DFT results

According to vdW-DF-cx, a 2D sheet of WSSe (P-3m1, #164) (4-layer slab) has a calculated E_g of 0.81 eV. Experiment gives WSSe (P3m1) an optical gap of 1.84 eV (film, 1 layer, photoluminescence band centre). According to DFT-PBEsol, Zn substituting for Ga (site 1 of 2) in Ga2BiSe4 (P4/nnc) (1 in 8) has a substitutional energy of 1.07 eV. At the DFT-PBE level, the (111) surface of diamond cubic Si (Fd-3m) (9.4 Å film, hydrogen-capped) shows an E_vac − E_CBM of 3.69 eV. At the DFT-PBEsol level, the neutral xenon interstitial in ordered Ge0.125Si0.875 (P3m1, #156) (Ge-rich case, periodic cell with 32 atoms) shows a formation energy E_f of 6.67 eV. According to HSE06@PBE, In8TeSSe6 (Cm) has a calculated width of the largest electronic gap close to E_F of 0.881 eV and a calculated highest occupied to lowest unoccupied eigenvalue gap of 0.881 eV. At the DFT-PBEsol level, the neutral antimony vacancy (site 3 of 4) in ordered Ba0.5Ca0.5Sb2 (Pm, #6) (24-site supercell) shows an electronic DOS in a window of about ±0.4 eV centered on the Fermi energy of 0.309 states/eV per atom. According to GFN1-xTB (tight binding), the neutral germanium vacancy (site 2 of 2) in Si4CGe3 (Amm2, #38) (32-site supercell) has an electronic DOS in a window of about ±0.4 eV centered on the Fermi energy of 0.243 states/eV per atom. At the PBE0+D3(BJ) level, the (010) surface plane of Ag2Na3Cl5 (Immm, #71) (11.0 Å thick film) shows a calculated E_g of 4.35 eV.